Simulation summary

Rh3Sb [Pm-3m, #221]
functional: DFT (PBEsol)
resistivity at 300 K: 19 μΩ cm

YPd5Al2 [I4/mmm]
functional: r2SCAN meta-GGA
resistivity at 300 K: 9 μΩ cm

Y2TcH6 [Fm-3m, #225]
functional: r2SCAN meta-GGA
resistivity at 300 K: 142 μΩ cm

Lu2TcAg [P4/mmm, #123]
functional: r2SCAN meta-GGA
resistivity at 300 K: 17 μΩ cm

Ti2GaN MAX phase
functional: r2SCAN meta-GGA
resistivity at 300 K: 22 μΩ cm

V3MoP4 [P-6m2]
functional: r2SCAN meta-GGA
resistivity at 300 K: 22 μΩ cm

L10 PtCd
functional: r2SCAN meta-GGA
resistivity at 300 K: 4 μΩ cm

LiLaI2 [P-3m1, #164]
functional: r2SCAN meta-GGA
resistivity at 300 K: 61 μΩ cm

CaIr2Si2 [I4/mmm, #139]
functional: DFT (PBEsol)
resistivity at 300 K: 12 μΩ cm

TiBeSi [P6_3/mmc, #194]
functional: DFT (PBEsol)
resistivity at 300 K: 13 μΩ cm

CaNiCu2Zn2 [Amm2, #38]
functional: r2SCAN meta-GGA
resistivity at 300 K: 11 μΩ cm

YCu2Si2 [I4/mmm, #139]
functional: DFT (PBEsol)
resistivity at 300 K: 9 μΩ cm

Li4Mg2GaAl [P-4m2, #115]
functional: DFT (PBEsol)
resistivity at 300 K: 9 μΩ cm

Ni2TiIn [Fm-3m, #225]
functional: r2SCAN meta-GGA
resistivity at 300 K: 55 μΩ cm

LiPd5P [P4/mmm, #123]
functional: DFT (PBEsol)
resistivity at 300 K: 15 μΩ cm

ScNiSn [Pnma]
functional: r2SCAN meta-GGA
resistivity at 300 K: 32 μΩ cm

BaGa4 [I4/mmm]
functional: r2SCAN meta-GGA
resistivity at 300 K: 22 μΩ cm

LiCa2Pt2 [Immm, #71]
functional: r2SCAN meta-GGA
resistivity at 300 K: 8 μΩ cm

SrPtAl2Si [I4mm]
functional: DFT (PBEsol)
resistivity at 300 K: 17 μΩ cm

YbPd2Ge2 [I4/mmm, #139]
functional: DFT (PBEsol)
resistivity at 300 K: 30 μΩ cm

Li3PdH3 [P4/mmm, #123]
functional: DFT (PBEsol)
resistivity at 300 K: 18 μΩ cm

Ni3SnBiS2 [R-3m, #166]
functional: DFT (PBEsol)
resistivity at 300 K: 18 μΩ cm

SrRu2P2 [I4/mmm, #139]
functional: DFT (PBEsol)
resistivity at 300 K: 24 μΩ cm

NbSiAs [P4/nmm]
functional: DFT (PBEsol)
resistivity at 300 K: 39 μΩ cm
observed: resistivity = 410 μΩ cm (300 K)

Y2CuAl3 [P3m1, #156]
functional: DFT (PBEsol)
resistivity at 300 K: 43 μΩ cm

ScRh2In [P4/mmm, #123]
functional: DFT (PBEsol)
resistivity at 300 K: 16 μΩ cm

Pd4Cu3In [Im-3m, #229]
functional: DFT (PBEsol)
resistivity at 300 K: 4 μΩ cm

ZrZnGa2 [P4/mmm, #123]
functional: r2SCAN meta-GGA
resistivity at 300 K: 8 μΩ cm

CaRuAsF [P4/nmm, #129]
functional: r2SCAN meta-GGA
resistivity at 300 K: 29 μΩ cm

CsCl-type LuCd
functional: DFT (PBEsol)
resistivity at 300 K: 19 μΩ cm

Zr2Nb5Zn [P4/mmm]
functional: DFT (PBEsol)
resistivity at 300 K: 40 μΩ cm

CrB-type YSi [Cmcm, #63]
functional: DFT (PBEsol)
resistivity at 300 K: 23 μΩ cm
observed: resistivity = 51 μΩ cm (293 K)